DFT results

TiMnNiAl in F-43m | r²SCAN | mean phonon frequency (Ti) 257 cm-1 | mean phonon frequency (Mn) 245 cm-1 | mean phonon frequency (Ni) 214 cm-1 | mean phonon frequency (Al) 321 cm-1
monoclinic ordered AgGaTe0.5Se1.5 in C2 | r²SCAN+rVV10 | mean phonon frequency (Ag) 75 cm-1 | mean phonon frequency (Ga) 171 cm-1 | mean phonon frequency (Te) 117 cm-1 | mean phonon frequency (Se) 153 cm-1
thenardite (Na2SO4) in Fddd | r²SCAN | mean phonon frequency (Na) 186 cm-1 | mean phonon frequency (S) 683 cm-1 | mean phonon frequency (O) 498 cm-1
ε-titanium monoxide | r²SCAN+U | mean phonon frequency 384 cm-1 | Debye temperature of the mean phonon frequency 737 K | widest phonon gap 20 cm-1 | zero point energy 71.4 meV/atom | isochoric specific heat at 298 K 0.583 J/(g K) [measured: TiO (phase not stated): Debye temperature = 410 K]
triclinic In2Cr3F8 in P-1 | r²SCAN+U+rVV10 | mean phonon frequency (In) 77 cm-1 | mean phonon frequency (Cr) 243 cm-1 | mean phonon frequency (F) 270 cm-1
Ca2PtN2 in I4/mmm | r²SCAN | mean phonon frequency (Ca) 207 cm-1 | mean phonon frequency (Pt) 111 cm-1 | mean phonon frequency (N) 439 cm-1
monoclinic K2ThSeS2 in C2/m | r²SCAN+rVV10 | mean phonon frequency (K) 122 cm-1 | mean phonon frequency (Th) 100 cm-1 | mean phonon frequency (Se) 129 cm-1 | mean phonon frequency (S) 203 cm-1
rhombohedral MnZr(BO3)2 in R-3 | r²SCAN+U | mean phonon frequency (Mn) 178 cm-1 | mean phonon frequency (Zr) 211 cm-1 | mean phonon frequency (B) 890 cm-1 | mean phonon frequency (O) 498 cm-1
rhombohedral YBiO3 in R3c | r²SCAN | mean phonon frequency (Y) 192 cm-1 | mean phonon frequency (Bi) 101 cm-1 | mean phonon frequency (O) 360 cm-1
orthorhombic ordered Ba0.75Sr0.25S in Cmmm | r²SCAN+rVV10 | mean phonon frequency (Ba) 92 cm-1 | mean phonon frequency (Sr) 109 cm-1 | mean phonon frequency (S) 182 cm-1
tetragonal KAlTe2 in I4/mcm | r²SCAN+rVV10 | mean phonon frequency (K) 105 cm-1 | mean phonon frequency (Al) 274 cm-1 | mean phonon frequency (Te) 95 cm-1
rhombohedral Sc3In3ZrSe8 in R-3m | r²SCAN+rVV10 | mean phonon frequency 131 cm-1 | Debye temperature of the mean phonon frequency 251 K | widest phonon gap 0 cm-1 | zero point energy 24.4 meV/atom | isochoric specific heat at 298 K 0.299 J/(g K)
CuGeON in Pmc21 | r²SCAN | mean phonon frequency (Cu) 169 cm-1 | mean phonon frequency (Ge) 287 cm-1 | mean phonon frequency (O) 470 cm-1 | mean phonon frequency (N) 636 cm-1
tetragonal AgMn2GeTe4 in I-42m | r²SCAN+rVV10 | mean phonon frequency 115 cm-1 | Debye temperature of the mean phonon frequency 221 K | widest phonon gap 45 cm-1 | zero point energy 21.5 meV/atom | isochoric specific heat at 298 K 0.241 J/(g K)
RuBr3 in P63/mcm | r²SCAN+rVV10 | mean phonon frequency 145 cm-1 | Debye temperature of the mean phonon frequency 278 K | widest phonon gap 25 cm-1 | zero point energy 26.9 meV/atom | isochoric specific heat at 298 K 0.279 J/(g K) [measured: RuBr3 (BiI3-type honeycomb, R-3): Debye temperature = 159 K (powder, calorimetric, relaxation calorimetry)]
monoclinic YSiF7 in P21 | r²SCAN | mean phonon frequency (Y) 199 cm-1 | mean phonon frequency (Si) 570 cm-1 | mean phonon frequency (F) 350 cm-1